According to HSE06@PBE, LiGaS2 (space group Pmn21) has a calculated energy band gap of 2.6 eV. Experimentally, LiGaS2 (orthorhombic Pna21) has a band gap of 4.15 eV (single crystal, optical absorption).

According to PBE, LiLa5Si4 (space group Amm2) has a calculated energy band gap of 0.0 eV.

At the PBEsol level, a (10-10)-oriented film of CrPtSb2 (about 7 Å thick) shows a calculated energy band gap of 0.0 eV.

According to r²SCAN, a (010) slab of O4SiSn (space group Pc, #7) (5.3 Å film) has a calculated energy band gap of 3.3 eV.

At the PBEsol level, HfSe4Ti (space group C2/m, #12) shows a calculated energy band gap of 0.0 eV.

At the r²SCAN+rVV10 level, MoN2W (space group P3m1, #156) shows a calculated energy band gap of 0.0 eV.

According to PBE, the (11-20) surface of PtPb (space group P63/mmc) (8.6 Å film) has a calculated energy band gap of 0.0 eV.

According to PBE, a (10-10) slab of CrMo3N4 (space group P-3m1, #164) (4.9 Å film) (remark: doubtful) has a calculated energy band gap of 0.0 eV.